Calculated properties

Sc2UO6 (P42/mnm) by DFT-r2SCAN -> lattice thermal conductivity along a at 300 K by the Boltzmann equation in r2SCAN 8.98 W/(m K), lattice thermal conductivity along b at 300 K by the Boltzmann equation in r2SCAN 8.98 W/(m K), lattice thermal conductivity along c at 300 K by the Boltzmann equation in r2SCAN 8.52 W/(m K), free path beyond which half of the heat is carried at 300 K by the Boltzmann equation in r2SCAN 33.6 nm, mean lattice thermal conductivity with one isotope of each element at 300 K by the Boltzmann equation in r2SCAN 8.83 W/(m K), share of the heat-carrying phonons' scattering that is by four-phonon collisions at 300 K by the Boltzmann equation in r2SCAN 4.5 %
MgCd4Se5 (I-4) by r²SCAN+rVV10 -> lattice thermal conductivity along a at 300 K by the Boltzmann equation in r2SCAN 4.53 W/(m K), lattice thermal conductivity along b at 300 K by the Boltzmann equation in r2SCAN 4.53 W/(m K), lattice thermal conductivity along c at 300 K by the Boltzmann equation in r2SCAN 3.85 W/(m K), free path beyond which half of the heat is carried at 300 K by the Boltzmann equation in r2SCAN 170.4 nm, mean lattice thermal conductivity with one isotope of each element at 300 K by the Boltzmann equation in r2SCAN 4.35 W/(m K), share of the heat-carrying phonons' scattering that is by four-phonon collisions at 300 K by the Boltzmann equation in r2SCAN 21.8 %
Cs2Ag2ZrSe4 (C222) by r²SCAN+rVV10 -> lattice thermal conductivity along a at 300 K by the Boltzmann equation in r2SCAN 0.73 W/(m K), lattice thermal conductivity along b at 300 K by the Boltzmann equation in r2SCAN 0.54 W/(m K), lattice thermal conductivity along c at 300 K by the Boltzmann equation in r2SCAN 0.81 W/(m K), free path beyond which half of the heat is carried at 300 K by the Boltzmann equation in r2SCAN 14.3 nm, mean lattice thermal conductivity with one isotope of each element at 300 K by the Boltzmann equation in r2SCAN 0.70 W/(m K), share of the heat-carrying phonons' scattering that is by four-phonon collisions at 300 K by the Boltzmann equation in r2SCAN 16.6 %
wolframite-type ScTaO4 (P2/c) by DFT-r2SCAN -> lattice thermal conductivity along a at 300 K by the Boltzmann equation in r2SCAN 9.72 W/(m K), lattice thermal conductivity along b at 300 K by the Boltzmann equation in r2SCAN 6.74 W/(m K), lattice thermal conductivity along c at 300 K by the Boltzmann equation in r2SCAN 11.86 W/(m K), free path beyond which half of the heat is carried at 300 K by the Boltzmann equation in r2SCAN 41.7 nm, mean lattice thermal conductivity with one isotope of each element at 300 K by the Boltzmann equation in r2SCAN 9.45 W/(m K), share of the heat-carrying phonons' scattering that is by four-phonon collisions at 300 K by the Boltzmann equation in r2SCAN 3.0 %
AgCuHgSnTe4 (I-4) by DFT-r2SCAN (remark: without scattering by electrons) -> lattice thermal conductivity along a at 300 K by the Boltzmann equation in r2SCAN 1.55 W/(m K), lattice thermal conductivity along b at 300 K by the Boltzmann equation in r2SCAN 1.55 W/(m K), lattice thermal conductivity along c at 300 K by the Boltzmann equation in r2SCAN 1.39 W/(m K), mean lattice thermal conductivity with one isotope of each element at 300 K by the Boltzmann equation in r2SCAN 1.51 W/(m K), lattice thermal conductivity in its best direction at 300 K by the Boltzmann equation in r2SCAN 1.55 W/(m K)
RuSb4 (C2/m) by DFT-r2SCAN (remark: without scattering by electrons; metallic, and in good metals electrons carry most of the heat; the lattice part leaves out scattering by electrons, so may be too high) -> lattice thermal conductivity along a at 300 K by the Boltzmann equation in r2SCAN 13.83 W/(m K), lattice thermal conductivity along b at 300 K by the Boltzmann equation in r2SCAN 15.46 W/(m K), lattice thermal conductivity along c at 300 K by the Boltzmann equation in r2SCAN 10.82 W/(m K), mean lattice thermal conductivity with one isotope of each element at 300 K by the Boltzmann equation in r2SCAN 13.88 W/(m K), lattice thermal conductivity in its best direction at 300 K by the Boltzmann equation in r2SCAN 15.46 W/(m K)
chalcopyrite CdSnP2 (I-42d) by DFT-r2SCAN -> lattice thermal conductivity along a at 300 K by the Boltzmann equation in r2SCAN 16.93 W/(m K), lattice thermal conductivity along b at 300 K by the Boltzmann equation in r2SCAN 16.93 W/(m K), lattice thermal conductivity along c at 300 K by the Boltzmann equation in r2SCAN 17.67 W/(m K), free path beyond which half of the heat is carried at 300 K by the Boltzmann equation in r2SCAN 338.1 nm, mean lattice thermal conductivity with one isotope of each element at 300 K by the Boltzmann equation in r2SCAN 17.93 W/(m K), share of the heat-carrying phonons' scattering that is by four-phonon collisions at 300 K by the Boltzmann equation in r2SCAN 16.5 % [measured: thermal conductivity = 14 W/(m K) (chalcopyrite, 300 K)]
Li3VS4 (P-43m) by DFT-r2SCAN -> lattice thermal conductivity along a at 300 K by the Boltzmann equation in r2SCAN 2.59 W/(m K), lattice thermal conductivity along b at 300 K by the Boltzmann equation in r2SCAN 2.59 W/(m K), lattice thermal conductivity along c at 300 K by the Boltzmann equation in r2SCAN 2.59 W/(m K), free path beyond which half of the heat is carried at 300 K by the Boltzmann equation in r2SCAN 27.7 nm, mean lattice thermal conductivity with one isotope of each element at 300 K by the Boltzmann equation in r2SCAN 2.60 W/(m K), share of the heat-carrying phonons' scattering that is by four-phonon collisions at 300 K by the Boltzmann equation in r2SCAN 37.4 %
M'-LuTaO4 (P2/c) by DFT-r2SCAN -> lattice thermal conductivity along a at 300 K by the Boltzmann equation in r2SCAN 5.54 W/(m K), lattice thermal conductivity along b at 300 K by the Boltzmann equation in r2SCAN 2.99 W/(m K), lattice thermal conductivity along c at 300 K by the Boltzmann equation in r2SCAN 5.82 W/(m K), free path beyond which half of the heat is carried at 300 K by the Boltzmann equation in r2SCAN 12.3 nm, mean lattice thermal conductivity with one isotope of each element at 300 K by the Boltzmann equation in r2SCAN 4.81 W/(m K), share of the heat-carrying phonons' scattering that is by four-phonon collisions at 300 K by the Boltzmann equation in r2SCAN 7.9 %
ZnInAsTe (R3m) by r²SCAN+rVV10 -> lattice thermal conductivity along a at 300 K by the Boltzmann equation in r2SCAN 13.22 W/(m K), lattice thermal conductivity along b at 300 K by the Boltzmann equation in r2SCAN 13.22 W/(m K), lattice thermal conductivity along c at 300 K by the Boltzmann equation in r2SCAN 10.54 W/(m K), free path beyond which half of the heat is carried at 300 K by the Boltzmann equation in r2SCAN 198.7 nm, mean lattice thermal conductivity with one isotope of each element at 300 K by the Boltzmann equation in r2SCAN 12.51 W/(m K), share of the heat-carrying phonons' scattering that is by four-phonon collisions at 300 K by the Boltzmann equation in r2SCAN 15.2 %
K2PdAs2 (Cmcm) by DFT-r2SCAN -> lattice thermal conductivity along a at 300 K by the Boltzmann equation in r2SCAN 0.69 W/(m K), lattice thermal conductivity along b at 300 K by the Boltzmann equation in r2SCAN 0.69 W/(m K), lattice thermal conductivity along c at 300 K by the Boltzmann equation in r2SCAN 1.01 W/(m K), free path beyond which half of the heat is carried at 300 K by the Boltzmann equation in r2SCAN 15.1 nm, mean lattice thermal conductivity with one isotope of each element at 300 K by the Boltzmann equation in r2SCAN 0.80 W/(m K), share of the heat-carrying phonons' scattering that is by four-phonon collisions at 300 K by the Boltzmann equation in r2SCAN 11.4 %
chalcopyrite BeSiAs2 by DFT-r2SCAN -> lattice thermal conductivity along a at 300 K by the Boltzmann equation in r2SCAN 123.53 W/(m K), lattice thermal conductivity along b at 300 K by the Boltzmann equation in r2SCAN 123.53 W/(m K), lattice thermal conductivity along c at 300 K by the Boltzmann equation in r2SCAN 124.89 W/(m K), free path beyond which half of the heat is carried at 300 K by the Boltzmann equation in r2SCAN 383.8 nm, mean lattice thermal conductivity with one isotope of each element at 300 K by the Boltzmann equation in r2SCAN 125.18 W/(m K), share of the heat-carrying phonons' scattering that is by four-phonon collisions at 300 K by the Boltzmann equation in r2SCAN 13.8 %
Sr2LaBiO6 (P21/c) by DFT-r2SCAN -> lattice thermal conductivity along a at 300 K by the Boltzmann equation in r2SCAN 1.92 W/(m K), lattice thermal conductivity along b at 300 K by the Boltzmann equation in r2SCAN 1.92 W/(m K), lattice thermal conductivity along c at 300 K by the Boltzmann equation in r2SCAN 1.89 W/(m K), free path beyond which half of the heat is carried at 300 K by the Boltzmann equation in r2SCAN 21.2 nm, mean lattice thermal conductivity with one isotope of each element at 300 K by the Boltzmann equation in r2SCAN 1.97 W/(m K), share of the heat-carrying phonons' scattering that is by four-phonon collisions at 300 K by the Boltzmann equation in r2SCAN 17.6 %
NaGeSbTe3 (P3m1) by r²SCAN+rVV10 -> lattice thermal conductivity along a at 300 K by the Boltzmann equation in r2SCAN 1.10 W/(m K), lattice thermal conductivity along b at 300 K by the Boltzmann equation in r2SCAN 1.10 W/(m K), lattice thermal conductivity along c at 300 K by the Boltzmann equation in r2SCAN 0.58 W/(m K), free path beyond which half of the heat is carried at 300 K by the Boltzmann equation in r2SCAN 6.6 nm, mean lattice thermal conductivity with one isotope of each element at 300 K by the Boltzmann equation in r2SCAN 0.93 W/(m K), share of the heat-carrying phonons' scattering that is by four-phonon collisions at 300 K by the Boltzmann equation in r2SCAN 13.1 %
ThTi2O6 (C2/c) by DFT-r2SCAN -> lattice thermal conductivity along a at 300 K by the Boltzmann equation in r2SCAN 3.75 W/(m K), lattice thermal conductivity along b at 300 K by the Boltzmann equation in r2SCAN 3.95 W/(m K), lattice thermal conductivity along c at 300 K by the Boltzmann equation in r2SCAN 5.57 W/(m K), free path beyond which half of the heat is carried at 300 K by the Boltzmann equation in r2SCAN 36.6 nm, mean lattice thermal conductivity with one isotope of each element at 300 K by the Boltzmann equation in r2SCAN 4.24 W/(m K), share of the heat-carrying phonons' scattering that is by four-phonon collisions at 300 K by the Boltzmann equation in r2SCAN 6.3 %
Cu3PS4 (Pmn21) by DFT-r2SCAN -> lattice thermal conductivity along a at 300 K by the Boltzmann equation in r2SCAN 4.41 W/(m K), lattice thermal conductivity along b at 300 K by the Boltzmann equation in r2SCAN 4.12 W/(m K), lattice thermal conductivity along c at 300 K by the Boltzmann equation in r2SCAN 5.87 W/(m K), free path beyond which half of the heat is carried at 300 K by the Boltzmann equation in r2SCAN 146.8 nm, mean lattice thermal conductivity with one isotope of each element at 300 K by the Boltzmann equation in r2SCAN 4.82 W/(m K), share of the heat-carrying phonons' scattering that is by four-phonon collisions at 300 K by the Boltzmann equation in r2SCAN 12.7 %
ScAlCO (P63mc) by DFT-r2SCAN -> lattice thermal conductivity along a at 300 K by the Boltzmann equation in r2SCAN 27.77 W/(m K), lattice thermal conductivity along b at 300 K by the Boltzmann equation in r2SCAN 27.77 W/(m K), lattice thermal conductivity along c at 300 K by the Boltzmann equation in r2SCAN 23.81 W/(m K), free path beyond which half of the heat is carried at 300 K by the Boltzmann equation in r2SCAN 55.6 nm, mean lattice thermal conductivity with one isotope of each element at 300 K by the Boltzmann equation in r2SCAN 26.47 W/(m K), share of the heat-carrying phonons' scattering that is by four-phonon collisions at 300 K by the Boltzmann equation in r2SCAN 3.3 %
CuInCr4Te8 (F-43m) by DFT-r2SCAN (remark: without scattering by electrons or spins; metallic, and in good metals electrons carry most of the heat; the lattice part leaves out scattering by electrons, so may be too high) -> lattice thermal conductivity along a at 300 K by the Boltzmann equation in r2SCAN 5.65 W/(m K), lattice thermal conductivity along b at 300 K by the Boltzmann equation in r2SCAN 5.65 W/(m K), lattice thermal conductivity along c at 300 K by the Boltzmann equation in r2SCAN 5.65 W/(m K), mean lattice thermal conductivity with one isotope of each element at 300 K by the Boltzmann equation in r2SCAN 5.74 W/(m K), lattice thermal conductivity in its best direction at 300 K by the Boltzmann equation in r2SCAN 5.65 W/(m K)
BaGa2O4 (P21/m) by DFT-r2SCAN -> lattice thermal conductivity along a at 300 K by the Boltzmann equation in r2SCAN 7.96 W/(m K), lattice thermal conductivity along b at 300 K by the Boltzmann equation in r2SCAN 5.94 W/(m K), lattice thermal conductivity along c at 300 K by the Boltzmann equation in r2SCAN 3.65 W/(m K), free path beyond which half of the heat is carried at 300 K by the Boltzmann equation in r2SCAN 25.8 nm, mean lattice thermal conductivity with one isotope of each element at 300 K by the Boltzmann equation in r2SCAN 5.84 W/(m K), share of the heat-carrying phonons' scattering that is by four-phonon collisions at 300 K by the Boltzmann equation in r2SCAN 6.0 %
ScCr(BO3)2 (R-3) by DFT-r2SCAN (remark: without scattering by spins) -> lattice thermal conductivity along a at 300 K by the Boltzmann equation in r2SCAN 26.20 W/(m K), lattice thermal conductivity along b at 300 K by the Boltzmann equation in r2SCAN 26.20 W/(m K), lattice thermal conductivity along c at 300 K by the Boltzmann equation in r2SCAN 20.80 W/(m K), mean lattice thermal conductivity with one isotope of each element at 300 K by the Boltzmann equation in r2SCAN 24.66 W/(m K), lattice thermal conductivity in its best direction at 300 K by the Boltzmann equation in r2SCAN 26.20 W/(m K)
BaTi2O5 (C2) by DFT-r2SCAN -> lattice thermal conductivity along a at 300 K by the Boltzmann equation in r2SCAN 2.71 W/(m K), lattice thermal conductivity along b at 300 K by the Boltzmann equation in r2SCAN 3.09 W/(m K), lattice thermal conductivity along c at 300 K by the Boltzmann equation in r2SCAN 2.46 W/(m K), free path beyond which half of the heat is carried at 300 K by the Boltzmann equation in r2SCAN 30.7 nm, mean lattice thermal conductivity with one isotope of each element at 300 K by the Boltzmann equation in r2SCAN 2.73 W/(m K), share of the heat-carrying phonons' scattering that is by four-phonon collisions at 300 K by the Boltzmann equation in r2SCAN 10.3 % [measured: thermal conductivity = 0.0302 W/(cm K), or 3.02 W/(m K) (328.3 K)]
ordered Mg0.5Zn0.5SnAs2 (I-4) by r²SCAN+rVV10 -> lattice thermal conductivity along a at 300 K by the Boltzmann equation in r2SCAN 12.22 W/(m K), lattice thermal conductivity along b at 300 K by the Boltzmann equation in r2SCAN 12.22 W/(m K), lattice thermal conductivity along c at 300 K by the Boltzmann equation in r2SCAN 12.48 W/(m K), free path beyond which half of the heat is carried at 300 K by the Boltzmann equation in r2SCAN 204.9 nm, mean lattice thermal conductivity with one isotope of each element at 300 K by the Boltzmann equation in r2SCAN 12.61 W/(m K), share of the heat-carrying phonons' scattering that is by four-phonon collisions at 300 K by the Boltzmann equation in r2SCAN 11.5 %
Ag3Hg2In3Te8 (P-4) by DFT-r2SCAN -> lattice thermal conductivity along a at 300 K by the Boltzmann equation in r2SCAN 0.90 W/(m K), lattice thermal conductivity along b at 300 K by the Boltzmann equation in r2SCAN 0.90 W/(m K), lattice thermal conductivity along c at 300 K by the Boltzmann equation in r2SCAN 0.76 W/(m K), free path beyond which half of the heat is carried at 300 K by the Boltzmann equation in r2SCAN 73.3 nm, mean lattice thermal conductivity with one isotope of each element at 300 K by the Boltzmann equation in r2SCAN 0.85 W/(m K), share of the heat-carrying phonons' scattering that is by four-phonon collisions at 300 K by the Boltzmann equation in r2SCAN 32.1 %
chalcopyrite CuInTe2 by r²SCAN+rVV10 -> lattice thermal conductivity along a at 300 K by the Boltzmann equation in r2SCAN 8.20 W/(m K), lattice thermal conductivity along b at 300 K by the Boltzmann equation in r2SCAN 8.20 W/(m K), lattice thermal conductivity along c at 300 K by the Boltzmann equation in r2SCAN 8.03 W/(m K), free path beyond which half of the heat is carried at 300 K by the Boltzmann equation in r2SCAN 139.8 nm, mean lattice thermal conductivity with one isotope of each element at 300 K by the Boltzmann equation in r2SCAN 8.25 W/(m K), share of the heat-carrying phonons' scattering that is by four-phonon collisions at 300 K by the Boltzmann equation in r2SCAN 18.6 % [measured: thermal conductivity = 5.64 W/(m K) (polycrystal, 295 K, less the electrons' part, laser flash), thermal conductivity = 4.9 W/(m K) (chalcopyrite, 300 K)]
half-Heusler TiNiSn by r²SCAN+rVV10 -> lattice thermal conductivity along a at 300 K by the Boltzmann equation in r2SCAN 18.59 W/(m K), lattice thermal conductivity along b at 300 K by the Boltzmann equation in r2SCAN 18.59 W/(m K), lattice thermal conductivity along c at 300 K by the Boltzmann equation in r2SCAN 18.59 W/(m K), free path beyond which half of the heat is carried at 300 K by the Boltzmann equation in r2SCAN 106.6 nm, mean lattice thermal conductivity with one isotope of each element at 300 K by the Boltzmann equation in r2SCAN 19.68 W/(m K), share of the heat-carrying phonons' scattering that is by four-phonon collisions in r2SCAN with dispersion forces at 300 K 3.2 % [measured: thermal conductivity = 7 W/(m K) (half-Heusler, 298 K, cast, total), thermal conductivity = 9.3 W/(m K) (300 K)]
Ag2MgSiS4 (I-42m) by DFT-r2SCAN -> lattice thermal conductivity along a at 300 K by the Boltzmann equation in r2SCAN 1.38 W/(m K), lattice thermal conductivity along b at 300 K by the Boltzmann equation in r2SCAN 1.38 W/(m K), lattice thermal conductivity along c at 300 K by the Boltzmann equation in r2SCAN 0.77 W/(m K), free path beyond which half of the heat is carried at 300 K by the Boltzmann equation in r2SCAN 4.1 nm, mean lattice thermal conductivity with one isotope of each element at 300 K by the Boltzmann equation in r2SCAN 1.19 W/(m K), share of the heat-carrying phonons' scattering that is by four-phonon collisions at 300 K by the Boltzmann equation in r2SCAN 26.5 %
BaW4O12 (Im-3m) by DFT-r2SCAN (remark: without scattering by electrons; metallic, and in good metals electrons carry most of the heat; the lattice part leaves out scattering by electrons, so may be too high) -> lattice thermal conductivity along a at 300 K by the Boltzmann equation in r2SCAN 18.34 W/(m K), lattice thermal conductivity along b at 300 K by the Boltzmann equation in r2SCAN 18.34 W/(m K), lattice thermal conductivity along c at 300 K by the Boltzmann equation in r2SCAN 18.34 W/(m K), mean lattice thermal conductivity with one isotope of each element at 300 K by the Boltzmann equation in r2SCAN 18.43 W/(m K), lattice thermal conductivity in its best direction at 300 K by the Boltzmann equation in r2SCAN 18.34 W/(m K)
15R-ZnS (R3m) by r²SCAN+rVV10 -> lattice thermal conductivity along a at 300 K by the Boltzmann equation in r2SCAN 34.90 W/(m K), lattice thermal conductivity along b at 300 K by the Boltzmann equation in r2SCAN 34.90 W/(m K), lattice thermal conductivity along c at 300 K by the Boltzmann equation in r2SCAN 34.39 W/(m K), free path beyond which half of the heat is carried at 300 K by the Boltzmann equation in r2SCAN 337.1 nm, mean lattice thermal conductivity with one isotope of each element at 300 K by the Boltzmann equation in r2SCAN 38.90 W/(m K), share of the heat-carrying phonons' scattering that is by four-phonon collisions at 300 K by the Boltzmann equation in r2SCAN 24.0 % [measured: ZnS (F-43m): thermal conductivity = 27 W/(m K) (300 K); ZnS (wurtzite, P63mc): thermal conductivity = 27 W/(m K) (in the basal plane)]
orthorhombic CrVO4 by DFT-r2SCAN (remark: without scattering by spins) -> lattice thermal conductivity along a at 300 K by the Boltzmann equation in r2SCAN 28.37 W/(m K), lattice thermal conductivity along b at 300 K by the Boltzmann equation in r2SCAN 26.15 W/(m K), lattice thermal conductivity along c at 300 K by the Boltzmann equation in r2SCAN 27.97 W/(m K), mean lattice thermal conductivity with one isotope of each element at 300 K by the Boltzmann equation in r2SCAN 27.64 W/(m K), lattice thermal conductivity in its best direction at 300 K by the Boltzmann equation in r2SCAN 28.37 W/(m K)
Ca6HfO8 (Fm-3m) by DFT-r2SCAN -> lattice thermal conductivity along a at 300 K by the Boltzmann equation in r2SCAN 7.53 W/(m K), lattice thermal conductivity along b at 300 K by the Boltzmann equation in r2SCAN 7.53 W/(m K), lattice thermal conductivity along c at 300 K by the Boltzmann equation in r2SCAN 7.53 W/(m K), free path beyond which half of the heat is carried at 300 K by the Boltzmann equation in r2SCAN 52.8 nm, mean lattice thermal conductivity with one isotope of each element at 300 K by the Boltzmann equation in r2SCAN 7.59 W/(m K), share of the heat-carrying phonons' scattering that is by four-phonon collisions at 300 K by the Boltzmann equation in r2SCAN 4.2 %
NiSi3P4 (I-42m) by DFT-r2SCAN -> lattice thermal conductivity along a at 300 K by the Boltzmann equation in r2SCAN 48.62 W/(m K), lattice thermal conductivity along b at 300 K by the Boltzmann equation in r2SCAN 48.62 W/(m K), lattice thermal conductivity along c at 300 K by the Boltzmann equation in r2SCAN 41.93 W/(m K), free path beyond which half of the heat is carried at 300 K by the Boltzmann equation in r2SCAN 228.1 nm, mean lattice thermal conductivity with one isotope of each element at 300 K by the Boltzmann equation in r2SCAN 48.29 W/(m K), share of the heat-carrying phonons' scattering that is by four-phonon collisions at 300 K by the Boltzmann equation in r2SCAN 4.5 % [measured: thermal conductivity = 10 W/(m K) (polycrystal, 300 K, PPMS thermal transport option)]
MgGa2GeN4 (I-42m) by DFT-r2SCAN -> lattice thermal conductivity along a at 300 K by the Boltzmann equation in r2SCAN 89.09 W/(m K), lattice thermal conductivity along b at 300 K by the Boltzmann equation in r2SCAN 89.09 W/(m K), lattice thermal conductivity along c at 300 K by the Boltzmann equation in r2SCAN 89.47 W/(m K), free path beyond which half of the heat is carried at 300 K by the Boltzmann equation in r2SCAN 316.0 nm, mean lattice thermal conductivity with one isotope of each element at 300 K by the Boltzmann equation in r2SCAN 97.07 W/(m K), share of the heat-carrying phonons' scattering that is by four-phonon collisions at 300 K by the Boltzmann equation in r2SCAN 2.3 %